NaHg2O2I [P6222] | PBEsol, at 300 K with vibrations | finite-temperature volume V at 300 K (DFT-PBEsol, vibrations included): 21.81 A^3/atom [observed: volume = 21.50 Å³/atom (diffraction)]